Relaxed structures from a DFT study of Mn on Sr's site in SrBi2Ta2O9 (Cmc21)

They can include metastable forms and reference structures, such as a clean host or a free molecule. Learned potentials proposed many of the starting structures, and made any amorphous part.

A periodic cell (Bi36MnO162Sr17Ta36, charge +2, atomic moments summing to 2.9 μB), relaxed in r2SCAN:
252
Lattice="12.5713 8.3291 0 12.5713 -8.3291 0 0 0 -16.6749" pbc="T T T"
Bi 7.508 -1.207 -16.302
Bi 17.633 -1.206 -16.302
Bi 5.056 1.547 -16.322
Bi 20.086 1.547 -16.321
Bi 7.56 4.343 -16.308
Bi 17.581 4.342 -16.309
O 11.153 -5.549 -15.551
O 13.986 -5.549 -15.551
O 10.454 -2.769 -15.479
O 14.686 -2.769 -15.479
O 2.149 0.027 -15.463
O 22.991 0.027 -15.463
O 10.459 2.83 -15.494
O 14.682 2.83 -15.494
O 10.856 0.025 -15.401
O 14.285 0.025 -15.401
O 10.868 5.581 -15.402
O 14.272 5.581 -15.402
O 6.28 -2.683 -15.106
O 18.86 -2.683 -15.105
O 6.252 0.09 -15.09
O 18.888 0.089 -15.09
O 6.312 2.858 -15.107
O 18.828 2.857 -15.107
O 3.83 1.927 -14.254
O 21.311 1.928 -14.255
O 12.57 -1.616 -14.106
O 8.621 -1.027 -14.102
O 16.519 -1.028 -14.101
O 12.57 3.93 -14.059
O 8.617 4.542 -14.088
O 16.524 4.542 -14.088
O 12.57 -7.228 -13.979
Ta 10.532 -6.964 -14.015
Ta 14.609 -6.964 -14.015
Ta 10.468 -1.336 -13.964
Ta 14.673 -1.336 -13.964
Sr 12.57 1.419 -13.986
Ta 10.467 4.189 -14.005
Ta 14.674 4.189 -14.005
Sr 12.57 6.921 -14.014
Sr 12.57 -4.085 -13.898
Bi 7.536 -4.332 -13.545
Bi 17.604 -4.333 -13.545
Bi 5.018 -1.576 -13.51
Bi 20.123 -1.576 -13.51
Bi 7.529 1.227 -13.516
Bi 17.611 1.227 -13.515
O 10.882 -5.561 -12.662
O 14.258 -5.561 -12.663
O 10.48 -2.829 -12.715
O 14.66 -2.829 -12.715
O 2.188 -0.026 -12.712
O 22.952 -0.027 -12.712
O 10.468 2.71 -12.718
O 14.672 2.71 -12.718
O 10.877 -0.039 -12.608
O 14.264 -0.039 -12.608
O 10.865 5.524 -12.621
O 14.275 5.524 -12.621
O 6.294 -2.863 -12.313
O 18.846 -2.863 -12.313
O 6.26 -0.088 -12.32
O 18.881 -0.087 -12.319
O 6.279 2.676 -12.339
O 18.861 2.676 -12.339
O 8.619 -4.547 -11.333
O 16.521 -4.548 -11.333
O 12.57 -3.922 -11.269
O 3.94 -1.779 -11.3
O 21.2 -1.779 -11.299
O 8.621 1.013 -11.324
O 16.519 1.012 -11.325
O 12.571 1.63 -11.274
O 12.57 7.218 -11.34
Sr 12.57 -6.926 -11.197
Ta 10.461 -4.178 -11.224
Ta 14.679 -4.178 -11.224
Sr 12.57 -1.393 -11.164
Ta 10.464 1.399 -11.208
Ta 14.676 1.399 -11.208
Sr 12.57 4.155 -11.221
Ta 10.473 6.931 -11.217
Ta 14.667 6.931 -11.217
Bi 7.531 -1.211 -10.75
Bi 17.609 -1.211 -10.75
Bi 5.025 1.57 -10.733
Bi 20.115 1.569 -10.732
Bi 7.539 4.345 -10.746
Bi 17.601 4.345 -10.746
O 10.445 -2.702 -9.942
O 14.695 -2.702 -9.942
O 2.101 0.074 -9.937
O 23.039 0.074 -9.937
O 10.447 2.87 -9.943
O 14.694 2.87 -9.943
O 10.859 -5.507 -9.842
O 14.281 -5.507 -9.842
O 10.858 0.059 -9.828
O 14.283 0.059 -9.828
O 10.895 5.618 -9.834
O 14.246 5.618 -9.834
O 6.297 -2.683 -9.544
O 18.844 -2.683 -9.543
O 6.265 0.091 -9.54
O 18.875 0.091 -9.54
O 6.299 2.874 -9.543
O 18.841 2.873 -9.543
O 12.57 -7.159 -8.5
O 12.57 -1.625 -8.512
O 8.609 -1.001 -8.528
O 16.532 -1.002 -8.528
O 3.952 1.773 -8.533
O 21.189 1.773 -8.532
O 12.57 3.921 -8.513
O 8.636 4.575 -8.543
O 16.505 4.575 -8.542
Ta 10.464 -6.926 -8.442
Ta 14.676 -6.926 -8.442
Sr 12.57 -4.15 -8.427
Ta 10.457 -1.374 -8.442
Ta 14.684 -1.374 -8.442
Sr 12.57 1.392 -8.423
Ta 10.481 4.192 -8.444
Ta 14.66 4.192 -8.444
Sr 12.57 6.979 -8.417
Bi 7.535 -4.325 -7.968
Bi 17.606 -4.324 -7.968
Bi 5.017 -1.564 -7.987
Bi 20.124 -1.563 -7.987
Bi 7.536 1.202 -7.971
Bi 17.604 1.202 -7.97
O 10.456 -2.842 -7.153
O 14.684 -2.842 -7.153
O 2.108 -0.071 -7.16
O 23.033 -0.071 -7.16
O 10.452 2.71 -7.168
O 14.689 2.71 -7.169
O 10.869 -0.048 -7.053
O 14.272 -0.048 -7.053
O 10.858 -5.599 -7.046
O 14.282 -5.6 -7.046
O 10.891 5.513 -7.047
O 14.25 5.513 -7.047
O 6.283 -2.862 -6.774
O 18.858 -2.862 -6.774
O 6.239 -0.072 -6.756
O 18.902 -0.072 -6.756
O 6.288 2.676 -6.768
O 18.853 2.676 -6.767
O 3.941 -1.792 -5.77
O 21.2 -1.793 -5.77
O 8.622 0.998 -5.764
O 16.519 0.997 -5.764
Sr 12.57 -6.933 -5.662
O 8.609 -4.535 -5.749
O 16.531 -4.535 -5.749
Ta 10.459 -4.185 -5.665
Ta 14.681 -4.185 -5.665
O 12.57 -3.931 -5.728
Sr 12.57 -1.401 -5.679
Ta 10.463 1.392 -5.682
Ta 14.678 1.392 -5.682
O 12.571 1.617 -5.728
Ta 10.474 6.922 -5.666
Ta 14.667 6.923 -5.666
O 12.57 7.209 -5.696
Sr 12.57 4.146 -5.627
Bi 7.506 -1.214 -5.191
Bi 17.635 -1.214 -5.191
Bi 5.046 1.562 -5.23
Bi 20.096 1.562 -5.229
Bi 7.577 4.362 -5.201
Bi 17.564 4.362 -5.201
O 10.485 -2.708 -4.374
O 14.655 -2.708 -4.374
O 2.175 0.102 -4.392
O 22.965 0.102 -4.393
O 10.454 2.849 -4.396
O 14.688 2.849 -4.396
O 10.869 0.046 -4.265
O 14.272 0.046 -4.264
O 10.867 5.613 -4.268
O 14.274 5.613 -4.268
O 10.868 -5.479 -4.241
O 14.273 -5.479 -4.241
O 6.278 -2.702 -3.989
O 18.863 -2.702 -3.989
O 6.256 0.103 -3.992
O 18.885 0.104 -3.991
O 6.311 2.861 -4.004
O 18.83 2.861 -4.004
O 12.57 -7.217 -3.054
Sr 12.57 -4.102 -2.984
O 8.612 -1.035 -2.985
O 16.529 -1.036 -2.984
O 12.571 3.906 -2.976
O 8.624 4.545 -2.991
O 16.517 4.545 -2.991
O 12.57 -1.628 -2.905
Ta 10.462 -1.338 -2.929
Ta 14.679 -1.338 -2.929
Ta 2.058 1.349 -2.896
Ta 23.082 1.349 -2.897
Sr 12.57 1.4 -2.855
O 3.86 1.875 -2.856
O 21.279 1.875 -2.858
Ta 10.475 4.177 -2.876
Ta 14.666 4.177 -2.876
Sr 12.57 6.926 -2.836
Bi 7.463 -4.324 -2.501
Bi 17.677 -4.324 -2.501
Bi 4.973 -1.571 -2.362
Bi 20.168 -1.571 -2.361
Bi 7.533 1.211 -2.414
Bi 17.608 1.211 -2.413
O 2.137 -0.132 -1.656
O 23.001 -0.132 -1.656
O 10.43 -2.924 -1.629
O 14.71 -2.924 -1.629
O 10.458 2.67 -1.621
O 14.683 2.67 -1.622
O 10.841 -0.092 -1.476
O 14.3 -0.092 -1.476
O 10.883 5.467 -1.492
O 14.258 5.467 -1.491
O 11.125 -5.667 -1.357
O 14.014 -5.667 -1.357
O 6.277 -2.862 -1.204
O 18.863 -2.862 -1.203
O 6.259 -0.089 -1.204
O 18.882 -0.09 -1.204
O 6.32 2.695 -1.236
O 18.82 2.696 -1.235
O 12.57 -3.96 -0.205
O 3.917 -1.79 -0.24
O 21.224 -1.791 -0.241
O 8.606 1.005 -0.199
O 16.535 1.005 -0.199
O 12.571 1.586 -0.178
O 12.57 7.139 -0.179
Mn 12.569 -5.754 -0.115
O 8.544 -4.551 -0.134
O 16.595 -4.552 -0.135
Ta 10.303 -4.09 -0.133
Ta 14.837 -4.09 -0.133
Sr 12.571 -1.324 -0.08
Ta 10.45 1.377 -0.105
Ta 14.691 1.378 -0.105
Sr 12.57 4.14 -0.077
Ta 10.517 6.958 -0.107
Ta 14.625 6.958 -0.107

A periodic cell (Bi16MnO72Sr7Ta16, charge +5), relaxed in HSE06 with forces of up to 0.15 eV/Å left:
112
Lattice="0 0 -11.1166 0 11.1055 -5.5583 12.5713 -2.7764 0" pbc="T T T"
O 10.171 8.361 -15.404
O 6.244 8.349 -15.19
O 8.618 4.559 -14.182
O 3.883 7.315 -14.172
O 12.565 3.997 -14.071
Ta 10.445 4.225 -14.031
Sr 12.536 6.941 -13.944
Ta 2.04 6.975 -13.945
Bi 5.103 3.923 -13.539
Bi 7.511 6.751 -13.51
Bi 4.942 9.512 -13.483
O 1.791 3.07 -12.819
O 10.452 2.831 -12.652
O 10.813 5.6 -12.676
O 1.71 8.43 -12.692
O 10.736 8.407 -12.727
O 2.045 5.699 -12.488
O 6.407 2.635 -12.368
O 6.177 8.182 -12.376
O 6.276 5.428 -12.336
O 12.407 -0.979 -11.674
O 8.607 6.826 -11.462
O 3.883 9.55 -11.44
O 4.006 3.926 -11.309
Ta 2.213 4.149 -11.261
Ta 10.451 7.018 -11.253
Ta 10.693 1.46 -11.221
O 12.504 1.638 -11.172
Sr 12.519 4.289 -11.246
O 12.564 7.131 -11.227
Ta 2.034 9.764 -11.173
Bi 7.381 -1.465 -10.903
Bi 5.221 1.464 -10.898
Bi 5.031 7.024 -10.801
Mn 0.546 0.824 -10.743
Bi 7.513 4.301 -10.729
O 1.815 2.499 -10.106
O 10.335 2.878 -9.934
O 10.753 5.644 -9.887
O 1.753 8.294 -9.941
O 10.507 8.427 -9.909
O 2.03 -0.042 -9.764
O 10.418 0.138 -9.842
O 6.426 0.097 -9.726
O 2.065 5.433 -9.726
O 6.335 2.85 -9.62
O 6.282 5.674 -9.613
O 6.229 8.403 -9.637
O 12.513 -1.62 -9.224
O 12.534 4.048 -8.55
Ta 10.211 -1.316 -8.464
O 8.594 4.604 -8.478
Ta 2.054 6.955 -8.486
Sr 12.451 7.052 -8.518
O 3.883 7.359 -8.487
Ta 2.282 1.465 -8.376
Sr 12.507 1.5 -8.416
Ta 10.434 4.254 -8.444
O 4.058 1.649 -8.322
O 8.448 -1.149 -8.19
Bi 5.035 9.458 -8.099
Bi 7.498 1.18 -7.965
Bi 7.502 6.706 -8.02
Bi 5.032 3.997 -7.939
O 1.64 2.872 -7.275
O 10.909 -0.005 -7.157
O 10.528 2.797 -7.144
O 10.859 5.641 -7.055
O 10.314 8.309 -7.126
O 1.641 8.561 -7.143
O 1.869 0.145 -7.041
O 1.974 5.712 -6.98
O 6.181 -0.054 -6.806
O 6.271 2.671 -6.773
O 6.249 5.445 -6.816
O 6.263 8.266 -6.808
O 3.879 3.853 -5.916
O 8.619 1.027 -5.822
O 4.019 9.444 -5.758
Ta 10.442 1.384 -5.691
Sr 12.496 4.15 -5.691
Ta 2.058 4.223 -5.661
O 0.003 4.351 -5.701
O 8.462 6.57 -5.72
Ta 10.227 6.971 -5.654
Ta 2.245 9.625 -5.677
Sr 12.489 -1.354 -5.63
O 12.482 7.658 -5.489
Bi 7.539 -1.318 -5.266
Bi 5.049 1.465 -5.333
Bi 7.489 4.274 -5.188
Bi 4.989 6.978 -5.129
O 1.758 2.711 -4.385
O 10.484 2.842 -4.372
O 10.884 5.661 -4.353
O 1.668 8.359 -4.385
O 10.792 0.069 -4.307
O 2.074 5.493 -4.217
O 1.978 -0.059 -4.103
O 6.27 0.058 -4.112
O 6.298 2.739 -4.014
O 6.176 5.519 -4.012
O 8.538 -1.082 -3.189
Sr 12.511 1.427 -2.996
O 12.448 -1.437 -2.876
Ta 2.077 1.518 -2.861
Ta 10.384 -1.323 -2.842
O 3.897 1.624 -2.825
Bi 7.499 1.134 -2.701
O 10.331 0.175 -1.537
O 6.368 -0.083 -1.296
O 1.85 0.334 -1.084

A periodic cell (Bi16MnO72Sr7Ta16, charge +5), relaxed in HSE06 with forces of up to 0.26 eV/Å left:
112
Lattice="0 0 -11.1166 0 11.1055 -5.5583 12.5713 -2.7764 0" pbc="T T T"
O 10.076 8.368 -15.407
O 6.238 8.366 -15.197
O 8.611 4.567 -14.185
O 3.883 7.314 -14.176
O 12.559 3.992 -14.068
Ta 10.435 4.221 -14.023
Ta 2.031 6.98 -13.954
Sr 12.526 6.952 -13.961
Bi 5.128 3.994 -13.55
Bi 7.533 6.79 -13.504
Bi 4.917 9.515 -13.497
O 1.849 3.025 -12.808
O 10.803 5.6 -12.663
O 1.71 8.417 -12.687
O 10.712 8.395 -12.706
O 10.429 2.839 -12.641
O 2.024 5.675 -12.516
O 6.409 2.674 -12.386
O 6.181 8.207 -12.381
O 6.292 5.462 -12.342
O 12.328 -0.945 -11.619
O 8.605 6.85 -11.451
O 3.88 9.55 -11.457
O 4.021 3.968 -11.292
Ta 2.225 4.153 -11.267
Ta 10.671 1.451 -11.23
O 12.486 1.613 -11.224
Sr 12.516 4.274 -11.245
Ta 10.452 7.015 -11.243
O 12.566 7.139 -11.218
Ta 2.037 9.751 -11.175
Bi 7.382 -1.453 -10.91
Bi 5.237 1.458 -10.906
Bi 5.029 6.997 -10.792
Mn 0.612 0.899 -10.661
Bi 7.532 4.301 -10.708
O 1.752 2.531 -10.095
O 2.116 0.032 -9.852
O 10.33 2.858 -9.926
O 10.754 5.633 -9.883
O 1.749 8.29 -9.935
O 10.523 8.421 -9.879
O 10.424 0.128 -9.844
O 6.414 0.089 -9.704
O 2.049 5.435 -9.748
O 6.191 8.403 -9.66
O 6.372 2.833 -9.627
O 6.282 5.661 -9.61
O 12.532 -1.638 -9.048
O 12.522 4.005 -8.581
Ta 10.249 -1.337 -8.472
O 8.606 4.605 -8.473
Ta 2.041 6.943 -8.479
Sr 12.458 7.059 -8.512
O 3.868 7.353 -8.473
Ta 2.251 1.467 -8.367
Sr 12.515 1.458 -8.444
Ta 10.455 4.255 -8.432
O 4.034 1.69 -8.325
O 8.482 -1.109 -8.161
Bi 5.016 9.449 -8.09
Bi 7.527 1.152 -7.984
Bi 7.527 6.704 -7.996
Bi 5.044 3.987 -7.935
O 1.632 2.861 -7.234
O 10.922 -0.004 -7.141
O 1.883 0.115 -7.066
O 10.531 2.787 -7.115
O 10.9 5.631 -7.068
O 10.455 8.349 -7.128
O 1.579 8.49 -7.15
O 1.956 5.672 -6.994
O 6.178 -0.06 -6.817
O 6.296 2.668 -6.777
O 6.258 5.455 -6.809
O 6.268 8.285 -6.807
O 3.883 3.859 -5.914
O 8.643 1.002 -5.799
O 8.55 6.571 -5.81
O 3.928 9.445 -5.827
Sr 12.505 -1.366 -5.709
Ta 10.456 1.377 -5.693
Sr 12.491 4.131 -5.678
Ta 2.059 4.208 -5.652
O 0.002 4.334 -5.659
Ta 2.138 9.627 -5.711
Ta 10.327 7.007 -5.635
Bi 5.061 1.48 -5.358
O 12.525 7.607 -5.377
Bi 7.462 -1.335 -5.326
Bi 7.519 4.32 -5.201
Bi 4.973 7.002 -5.131
O 1.763 2.692 -4.364
O 1.668 8.355 -4.379
O 10.821 0.008 -4.267
O 10.481 2.814 -4.345
O 10.867 5.641 -4.347
O 2.075 5.497 -4.222
O 2.005 -0.045 -4.133
O 6.26 0.076 -4.128
O 6.304 2.77 -4.019
O 6.192 5.549 -4.017
O 8.441 -1.186 -3.129
Sr 12.542 1.423 -2.964
O 12.469 -1.361 -2.896
Ta 10.241 -1.309 -2.863
Ta 2.196 1.49 -2.859
O 3.996 1.597 -2.819
Bi 7.444 1.211 -2.709
O 10.245 0.182 -1.547
O 6.348 -0.036 -1.273
O 1.748 0.281 -1.258

A periodic cell (Bi16MnO72Sr7Ta16, charge +4, net moment 1 μB), relaxed in HSE06 with forces of up to 0.16 eV/Å left:
112
Lattice="0 0 -11.1166 0 11.1055 -5.5583 12.5713 -2.7764 0" pbc="T T T"
O 10.643 8.27 -15.47
O 1.615 8.374 -15.474
O 6.309 8.379 -15.13
O 8.683 4.536 -14.219
Ta 10.515 4.2 -14.074
Ta 2.082 6.983 -14.067
O 3.901 7.35 -14.139
O 0.006 6.706 -14.035
Sr 12.568 6.945 -13.936
Bi 5.059 9.46 -13.575
Bi 5.056 3.904 -13.55
Bi 7.548 6.712 -13.485
O 10.462 2.702 -12.7
O 2.12 5.476 -12.704
O 10.403 8.291 -12.7
O 10.847 5.51 -12.646
O 1.706 8.289 -12.64
O 1.444 2.67 -12.501
O 6.296 5.4 -12.354
O 6.323 2.672 -12.34
O 6.298 8.199 -12.347
O 8.621 6.552 -11.353
O 8.643 0.952 -11.312
O 3.94 3.728 -11.301
Ta 2.197 4.245 -11.25
O 0.004 4.333 -11.305
O 12.561 7.177 -11.285
O 3.944 9.294 -11.311
O 0.028 0.579 -11.218
Ta 10.386 1.468 -11.245
Mn 0.01 2.457 -11.24
Sr 12.566 4.2 -11.225
Ta 10.445 6.902 -11.229
Ta 2.123 9.673 -11.235
Bi 7.537 -1.268 -10.753
Bi 5.065 1.508 -10.779
Bi 7.462 4.284 -10.795
Bi 5.008 7.139 -10.759
O 11.168 -0.05 -10.004
O 1.414 2.73 -10.001
O 1.853 -0.049 -9.929
O 10.478 2.754 -9.857
O 2.093 5.53 -9.868
O 10.843 5.55 -9.863
O 1.698 8.336 -9.871
O 10.417 8.341 -9.88
O 6.305 0.069 -9.582
O 6.271 2.839 -9.569
O 6.247 5.616 -9.584
O 6.307 8.397 -9.588
O 8.763 -0.96 -8.764
O 3.803 1.775 -8.773
Sr 12.568 6.932 -8.552
O 3.901 7.315 -8.592
Ta 10.557 -1.426 -8.458
Ta 2.008 1.361 -8.452
O 8.662 4.524 -8.46
O 0.017 6.738 -8.506
Sr 12.569 1.452 -8.369
Ta 10.474 4.199 -8.394
Ta 2.082 6.971 -8.407
O 12.562 -1.644 -8.319
Bi 7.439 6.698 -8.069
Bi 5.13 9.531 -8.063
Bi 7.521 1.184 -8.012
Bi 5.003 3.935 -7.979
O 2.159 -0.051 -7.156
O 10.825 -0.006 -7.128
O 1.744 2.767 -7.135
O 10.532 2.76 -7.089
O 2.095 5.538 -7.094
O 10.534 8.194 -7.118
O 10.948 5.576 -7.022
O 1.661 8.348 -7.026
O 6.346 -0.181 -6.823
O 6.193 2.556 -6.828
O 6.261 5.389 -6.803
O 6.244 8.155 -6.841
O 3.939 3.709 -5.767
Sr 12.568 -1.388 -5.667
O 8.625 0.998 -5.75
Ta 10.455 1.33 -5.666
Ta 2.107 4.116 -5.659
O 0.024 4.304 -5.722
Sr 0.004 6.824 -5.687
Ta 10.279 6.899 -5.677
Ta 2.289 9.679 -5.682
O 8.518 6.605 -5.643
O 4.055 9.463 -5.627
Bi 7.534 -1.212 -5.279
Bi 5.007 1.554 -5.223
Bi 7.501 4.266 -5.173
Bi 5.12 7.019 -5.213
O 10.538 2.793 -4.35
O 10.982 5.597 -4.362
O 2.14 0.018 -4.336
O 10.848 0.011 -4.269
O 1.734 2.792 -4.259
O 2.079 5.577 -4.349
O 6.309 0.037 -4.028
O 6.248 2.825 -4.038
O 6.281 5.591 -4.021
O -0.001 1.11 -3.066
Sr 0 4.197 -2.983
Ta 10.537 -1.447 -2.88
Ta 2.04 1.331 -2.889
O 8.754 -0.931 -2.79
O 3.844 1.792 -2.831
Bi 7.563 1.107 -2.463
O 2.017 -0.131 -1.564
O 11.146 -0.107 -1.381
O 6.318 -0.144 -1.281

A periodic cell (Bi16MnO72Sr7Ta16, charge +2, net moment 3 μB), relaxed in HSE06:
112
Lattice="0 0 -11.1166 0 11.1055 -5.5583 12.5713 -2.7764 0" pbc="T T T"
O 1.681 8.337 -15.414
O 10.435 8.33 -15.448
O 6.264 8.449 -15.105
Ta 10.487 4.218 -14.061
O 8.654 4.548 -14.117
Ta 2.092 6.994 -14.059
O 3.93 7.31 -14.098
O 0.003 6.694 -14.01
Sr 0.005 9.712 -14.012
Bi 5.095 3.98 -13.564
Bi 7.551 6.747 -13.463
Bi 5.038 9.513 -13.471
O 10.443 2.66 -12.726
O 2.118 5.435 -12.728
O 10.432 8.301 -12.711
O 10.87 5.506 -12.629
O 1.71 8.284 -12.629
O 1.428 2.677 -12.501
O 6.267 2.65 -12.365
O 6.322 5.426 -12.339
O 6.302 8.221 -12.317
Mn 12.567 -0.197 -11.259
O 8.581 0.982 -11.28
Ta 10.32 1.474 -11.259
O 12.566 1.577 -11.328
O 3.985 3.767 -11.291
Ta 2.245 4.248 -11.261
O 8.65 6.567 -11.343
O 3.932 9.343 -11.339
O 0.003 9.965 -11.315
Ta 10.477 6.919 -11.229
Sr 0.004 7 -11.222
Ta 2.104 9.698 -11.229
Bi 7.515 -1.23 -10.702
Bi 5.059 1.55 -10.726
Bi 7.518 4.359 -10.71
Bi 5.059 7.147 -10.675
O 11.161 -0.016 -10.026
O 1.403 2.76 -10.028
O 2.133 0 -9.887
O 10.463 2.767 -9.918
O 2.105 5.541 -9.921
O 10.877 5.582 -9.87
O 1.703 8.361 -9.87
O 10.441 8.389 -9.929
O 6.27 2.9 -9.566
O 6.312 5.685 -9.553
O 6.292 0.115 -9.546
O 6.269 8.483 -9.546
O 8.76 -0.875 -8.7
O 3.801 1.917 -8.705
O 0.006 6.699 -8.588
O 3.916 7.303 -8.567
Ta 10.547 -1.416 -8.459
Ta 2.025 1.363 -8.461
O 8.661 4.542 -8.55
O 12.569 -1.668 -8.437
Sr 12.569 1.459 -8.359
Ta 10.489 4.208 -8.409
Ta 2.079 6.981 -8.409
Sr 0.004 9.722 -8.428
Bi 5.026 3.979 -7.954
Bi 7.542 1.197 -7.939
Bi 7.56 6.742 -7.895
Bi 4.995 9.507 -7.872
O 2.146 -0.025 -7.152
O 10.509 2.731 -7.151
O 2.074 5.504 -7.151
O 10.448 8.216 -7.198
O 10.885 -0.012 -7.118
O 1.679 2.764 -7.117
O 10.916 5.497 -7.079
O 1.667 8.273 -7.079
O 6.331 -0.155 -6.779
O 6.197 2.59 -6.811
O 6.328 5.397 -6.78
O 6.254 8.173 -6.761
O 8.645 1.021 -5.793
O 3.921 3.768 -5.784
O 8.695 6.497 -5.793
O 3.882 9.29 -5.795
Sr 12.57 -1.388 -5.675
Ta 10.474 1.361 -5.676
Ta 2.089 4.136 -5.674
O 0.003 4.392 -5.728
Sr 0.003 6.921 -5.659
Ta 10.536 6.988 -5.678
Ta 2.047 9.764 -5.676
O 0.001 9.898 -5.73
Bi 7.511 -1.204 -5.156
Bi 5.024 1.607 -5.189
Bi 7.578 4.398 -5.171
Bi 5.029 7.124 -5.142
O 2.132 0.063 -4.37
O 10.503 2.814 -4.361
O 2.078 5.59 -4.363
O 10.877 0.038 -4.287
O 1.686 2.814 -4.286
O 10.9 5.562 -4.299
O 6.297 0.152 -4.021
O 6.259 2.896 -4.017
O 6.324 5.67 -4.004
O 12.569 -1.659 -3.054
Sr 12.568 1.45 -3.008
Ta 10.528 -1.426 -2.905
O 8.737 -0.918 -2.889
Ta 2.039 1.353 -2.903
O 3.825 1.877 -2.888
Bi 7.481 1.185 -2.446
O 2.121 -0.111 -1.64
O 11.133 -0.1 -1.384
O 6.286 -0.137 -1.236

A periodic cell (Bi16MnO72Sr7Ta16, charge +1, net moment 4 μB), relaxed in HSE06:
112
Lattice="0 0 -11.1166 0 11.1055 -5.5583 12.5713 -2.7764 0" pbc="T T T"
O 10.422 8.337 -15.46
O 1.676 8.346 -15.421
O 6.267 8.467 -15.1
Ta 10.485 4.215 -14.056
O 8.652 4.555 -14.124
Ta 2.091 6.992 -14.055
O 3.927 7.33 -14.11
O 0.003 6.699 -14.031
Sr 0.003 9.71 -14.007
Bi 5.059 3.973 -13.514
Bi 7.539 6.751 -13.459
Bi 5.045 9.528 -13.466
O 10.429 2.657 -12.764
O 2.14 5.432 -12.765
O 10.432 8.286 -12.726
O 10.866 5.502 -12.634
O 1.709 8.279 -12.633
O 1.43 2.628 -12.527
O 6.258 2.647 -12.341
O 6.309 5.421 -12.329
O 6.287 8.211 -12.32
O 8.688 0.926 -11.328
Ta 10.444 1.474 -11.264
O 12.57 1.718 -11.335
O 3.878 3.697 -11.338
Ta 2.126 4.249 -11.266
O 8.645 6.56 -11.343
O 3.933 9.344 -11.342
O 0.001 9.959 -11.317
Mn 12.569 -0.43 -11.247
Ta 10.474 6.931 -11.234
Sr 0.002 6.998 -11.221
Ta 2.103 9.71 -11.234
Bi 7.548 -1.193 -10.688
Bi 5.025 1.576 -10.706
Bi 7.521 4.371 -10.692
Bi 5.054 7.16 -10.667
O 11.149 -0.05 -9.999
O 1.419 2.726 -10
O 2.142 0.008 -9.902
O 10.436 2.781 -9.918
O 2.14 5.556 -9.92
O 10.868 5.586 -9.869
O 1.709 8.364 -9.87
O 10.436 8.393 -9.948
O 6.244 2.927 -9.564
O 6.314 0.143 -9.545
O 6.313 5.702 -9.548
O 6.268 8.497 -9.545
O 8.748 -0.876 -8.666
O 3.82 1.901 -8.672
O 0.006 6.699 -8.587
O 3.92 7.327 -8.551
Ta 10.546 -1.401 -8.469
Ta 2.025 1.377 -8.471
O 8.655 4.55 -8.543
O 12.569 -1.691 -8.423
Sr 0 4.229 -8.399
Ta 10.488 4.205 -8.417
Ta 2.084 6.979 -8.416
Sr 0.002 9.71 -8.436
Bi 7.546 1.206 -7.921
Bi 5.015 3.983 -7.927
Bi 7.562 6.748 -7.882
Bi 5.006 9.52 -7.865
O 2.139 -0.042 -7.169
O 10.504 2.724 -7.164
O 2.081 5.496 -7.164
O 10.438 8.203 -7.217
O 10.894 -0.018 -7.114
O 1.676 2.757 -7.114
O 10.917 5.492 -7.078
O 1.661 8.267 -7.076
O 6.341 -0.152 -6.775
O 6.202 2.604 -6.794
O 6.323 5.406 -6.773
O 6.258 8.182 -6.762
O 8.655 1.016 -5.789
O 3.913 3.765 -5.779
O 8.69 6.502 -5.795
O 3.885 9.298 -5.798
Sr -0.001 1.381 -5.679
Ta 10.488 1.365 -5.675
Ta 2.079 4.141 -5.673
O 0.004 4.4 -5.74
Sr 0.002 6.923 -5.658
Ta 10.531 6.984 -5.679
Ta 2.046 9.761 -5.678
O -0.001 9.923 -5.74
Bi 7.535 -1.185 -5.128
Bi 5.02 1.609 -5.146
Bi 7.559 4.392 -5.149
Bi 5.029 7.144 -5.131
O 2.131 0.067 -4.391
O 10.501 2.829 -4.383
O 2.081 5.606 -4.385
O 10.889 0.046 -4.285
O 1.677 2.823 -4.283
O 10.903 5.57 -4.305
O 6.321 0.169 -4.004
O 6.247 2.918 -3.997
O 6.316 5.687 -3.997
O 12.568 -1.694 -3.088
Sr 12.569 1.449 -2.954
Ta 10.534 -1.417 -2.896
O 8.731 -0.923 -2.927
Ta 2.034 1.361 -2.896
O 3.836 1.854 -2.928
Bi 7.515 1.193 -2.394
O 2.127 -0.126 -1.66
O 11.135 -0.147 -1.409
O 6.31 -0.135 -1.223
